Computed values

With r2SCAN, we obtain for Ca2Y6SbSe7 (space group No. 194) a shear modulus of 42 GPa and a Young's modulus of 105 GPa.

Calculations on Mn5Ga2Al (space group No. 139) with r2SCAN yield a volume of 14 Å³/atom.

Calculations on the (102) facet of Fe5SiB2 (space group No. 140) with r2SCAN yield a surface energy of 2.4 J/m2.

With r2SCAN+rVV10, we obtain for Sr2PaP3 (space group No. 12) a shear modulus of 41 GPa and a Young's modulus of 103 GPa.

Calculations on lead bismuth oxyiodide (PbBiO2I) (space group No. 63) with HSE06 yield a magnetic moment of 0.0 μB/atom.

Calculations on Cs2CuVTe4 (space group No. 29) (temperature: 300) with r2SCAN yield a lattice thermal conductivity along c at 300 K by the Boltzmann equation in r2SCAN of 0.21 W/(m K).

In the lab, AlAsO4 (P3121) shows a volume of 13.66 Å³/atom (diffraction). Calculations on AlAsO4 (space group Cmcm) with r2SCAN yield a volume of 10 Å³/atom.

With r2SCAN+rVV10, we obtain for Ta3C2 (space group No. 166) a bulk modulus of 298 GPa.

Calculations on Zn2Pt2SnO8 (space group No. 12) with r2SCAN yield a magnetic moment of 0.0 μB/atom.

With r2SCAN, we obtain for LiBa2C3F (space group No. 127) a formation energy of -1.0 eV/atom.

With r2SCAN, we obtain for titanium monophosphide (TiP) (space group No. 194) (spin-orbit: if heavy) a phonon-limited resistivity at 300 K along the best direction in r2SCAN, with any correction for spin-orbit coupling of 24.41 μΩ cm, a ratio of the highest to the lowest resistivity by direction in r2SCAN, with any correction for spin-orbit coupling of 1.47, a phonon-limited resistivity at 77 K by Ziman's formula in r2SCAN, with any correction for spin-orbit coupling of 2.09 μΩ cm, a rise of the phonon-limited resistivity with temperature at 300 K in r2SCAN, with any correction for spin-orbit coupling of 0.414 % per K, a Drude lifetime of the electrons at 300 K in r2SCAN, with any correction for spin-orbit coupling of 21.8 fs and a plasma energy in r2SCAN, with any correction for spin-orbit coupling of 2.86 eV.

Calculations on WFe2B2 (space group No. 136) with r2SCAN, with independent particles yield a film's extinction coefficient k at 193 nm of 2.22, a film's refractive index n at 193 nm of 1.96 and a thickness for an optical density of 3 at 193 nm of 48 nm.

Calculations on the (111) facet of antifluorite diiridium phosphide with PBEsol yield a work function of 5.1 eV.

Calculations on SrCu10O6 (space group No. 52) with r2SCAN+U yield a magnetic moment of 0.0 μB/atom.

With r2SCAN, we obtain for Na2AgAuSe2 (space group No. 12) a formation energy of -0.7 eV/atom.

With r2SCAN, we obtain for Ca3NdO4 (space group No. 221) (remark: 4f moments left out) a magnetic moment of 0.0 μB/atom.